DFT results

Sc2InN3 in #71 (+1.2% biaxial strain in the (001) plane) was studied in HSE06 hybrid DFT, where its calculated energy gap equals 2.3 eV. lanthanum niobate in #115 was studied in HSE06 hybrid DFT, where its calculated energy gap equals 2.8 eV. Measurements on LaNbO4 (monoclinic fergusonite, C2/c) find a band gap of 4.35 eV (powder, UV-vis diffuse reflectance). ZrNb3O8 in #47 was studied in r2SCAN meta-GGA, where its calculated energy gap equals 0.0 eV. A sheet of GeSnSe4 was studied in DFT-LDA, where its calculated energy gap equals 0.2 eV.